Computed values

With DFT-HSE06, we obtain for γII-Li2FeSiO4 a sizes of the largest moments within atomic spheres (Fe) of 3.34 μB. Calculations on CuMgGeO4 [Imma] with DFT-HSE06 yield a sizes of the largest moments within atomic spheres (Cu) of 0.75 μB and a sizes of the largest moments within atomic spheres (O) of 0.12 μB. Calculations on CsCeCo2Br8 [R-3] with DFT-HSE06 yield a sizes of the largest moments within atomic spheres (Co) of 2.59 μB and a sizes of the largest moments within atomic spheres (Ce) of 1.01 μB. With DFT-HSE06, we obtain for NaCo2FeF8 [Cmmm] a sizes of the largest moments within atomic spheres (Fe) of 4.11 μB and a sizes of the largest moments within atomic spheres (Co) of 2.63 μB. With DFT-HSE06, we obtain for Ba2CaPdO6 [Fm-3m] a sizes of the largest moments within atomic spheres (Pd) of 0.46 μB and a sizes of the largest moments within atomic spheres (O) of 0.29 μB. Calculations on MnVCl6 [P1] with DFT-HSE06 yield a sizes of the largest moments within atomic spheres (Mn) of 3.80 μB and a sizes of the largest moments within atomic spheres (V) of 1.71 μB. Calculations on ZnNiP2O7 [P-1] with DFT-HSE06 yield a sizes of the largest moments within atomic spheres (Ni) of 1.74 μB. Calculations on Ba3GaSn2O9 [P-3m1] with DFT-HSE06 yield a sizes of the largest moments within atomic spheres (O) of 0.15 μB. Calculations on DyCrO4 [I4122] with DFT-HSE06 (remark: 4f moments left out) yield a sizes of the largest moments within atomic spheres (Cr) of 0.79 μB. Experimentally, DyCrO4 (scheelite, I41/a) has an ordered moment of 0.99 μB (for Cr, 1.2 K, neutron powder diffraction). With DFT-HSE06, we obtain for GaMoO4 [I4_1md] a sizes of the largest moments within atomic spheres (Mo) of 0.52 μB. With DFT-HSE06, we obtain for CoFeF5 [Immm] a sizes of the largest moments within atomic spheres (Fe) of 4.06 μB and a sizes of the largest moments within atomic spheres (Co) of 2.59 μB. Calculations on VMoO5 [P-1] with DFT-HSE06 yield a sizes of the largest moments within atomic spheres (V) of 1.08 μB and a sizes of the largest moments within atomic spheres (O) of 0.26 μB. Experimentally, VMoO5 (P4/n) has an ordered moment of 0.41 μB (for V, 2 K, neutron powder diffraction). With DFT-HSE06, we obtain for SrLaVO4 [Cc] a sizes of the largest moments within atomic spheres (V) of 1.44 μB. Calculations on AgTeO4 [P-1] with DFT-HSE06 yield a sizes of the largest moments within atomic spheres (Ag) of 0.45 μB and a sizes of the largest moments within atomic spheres (O) of 0.10 μB. Calculations on Cs2OsO3 [P63/mmc] with DFT-HSE06 yield a sizes of the largest moments within atomic spheres (Os) of 0.72 μB and a sizes of the largest moments within atomic spheres (O) of 0.18 μB. With DFT-HSE06, we obtain for K2Fe(TeO4)2·2H2O [P-1] a sizes of the largest moments within atomic spheres (Fe) of 3.49 μB. With DFT-HSE06, we obtain for Cu3Se2Cl2 [P2/m] a sizes of the largest moments within atomic spheres (Cu) of 0.15 μB. Calculations on Na3MnRh3O8 [R-3m] with DFT-HSE06 yield a sizes of the largest moments within atomic spheres (Mn) of 2.75 μB. With DFT-HSE06, we obtain for NiFe3Sn2(PO4)6 [R3] a sizes of the largest moments within atomic spheres (Fe) of 3.98 μB, a sizes of the largest moments within atomic spheres (Ni) of 1.73 μB and a sizes of the largest moments within atomic spheres (O) of 0.10 μB. Calculations on K2CoCl2F2 [C2/m] with DFT-HSE06 yield a sizes of the largest moments within atomic spheres (Co) of 2.55 μB. With DFT-HSE06, we obtain for V(BF4)2 [C2/c] a sizes of the largest moments within atomic spheres (V) of 2.32 μB. Calculations on Ag3ZnF6 [P2_1/c] with DFT-HSE06 yield a sizes of the largest moments within atomic spheres (Ag) of 0.61 μB. With DFT-HSE06, we obtain for Fe2PaTiO6 [P1] a sizes of the largest moments within atomic spheres (Fe) of 3.41 μB and a sizes of the largest moments within atomic spheres (Ti) of 0.67 μB. Calculations on Rb2MoI5Br [Fmm2] with DFT-HSE06 yield a sizes of the largest moments within atomic spheres (Mo) of 1.69 μB.